We ran MACE-MPA-0 (machine-learned potential) on HfNb5CN5 (#156) and found that its volume is 11.2 Å³ per atom.
We ran PBE on Sn3GeO8 (Cmmm) (-3% uniaxial strain along [001]) and found that its volume is 11.7 Å³ per atom.
We ran PBE on Ti (P6/mmm) (at 6 GPa) and found that its volume is 16.2 Å³ per atom. In experiments on Ti (P63/mmc) at ambient pressure, the volume is 17.66 Å³/atom (diffraction).
We ran PBE on Cd2SSe (R3m) (+1.5% biaxial strain in the (0001) plane) and found that its volume is 28.4 Å³ per atom.
We ran BLYP on cubic perovskite BaSnO3 and found that its volume is 15.3 Å³ per atom. In the lab, it shows a volume of 13.87 Å³/atom (diffraction).
When InGe (#216) (under 4 GPa pressure) is calculated with r²SCAN, the volume is 27.0 Å³ per atom.
When Sr2RuO2S2 (Imm2) (+1% uniaxial strain along [001]) is calculated with PBE, the volume is 18.6 Å³ per atom.
When Cs2TlGaI3F3 (#160) is calculated with PBE, the volume is 36.4 Å³ per atom.
When ZrTiN2 (P-6m2) is calculated with rSCAN, the volume is 10.8 Å³ per atom.
We ran PBEsol on ZrSi5Ge6 (#5) and found that its volume is 22.5 Å³ per atom.
When TaCoAs (Pnma) is calculated with PBE, the volume is 14.0 Å³ per atom.
We ran PBEsol on ordered TiV2Ta0.5Nb0.5Si4 (#38) (uniaxial strain ε = -0.8% along [100]) and found that its volume is 14.0 Å³ per atom.
When ordered LiCa2Zn0.5Cd0.5 (#166) is calculated with PBE, the volume is 27.5 Å³ per atom.
We ran PW91 on SrAl2PbO6 (P4/mmm) (at 8 GPa) and found that its volume is 10.6 Å³ per atom.
When BaGaGeH (P3m1) (+1.5% biaxial strain in the (11-20) plane) is calculated with PBE, the volume is 22.2 Å³ per atom.
We ran r²SCAN on In2AlN3 (C2/m) and found that its volume is 11.4 Å³ per atom.